Crystal & Symmetry & Case & measured & Functional & Atomic volume [Å3/atom] \\
\hline
beta-Si3N4 & P63/m & +1% biaxial strain in the (0001) plane & unstrained Si3N4 (P63/m): volume 10.40 Å³/atom (295 K, diffraction) & GFN1-xTB (tight binding) & 11.5 \\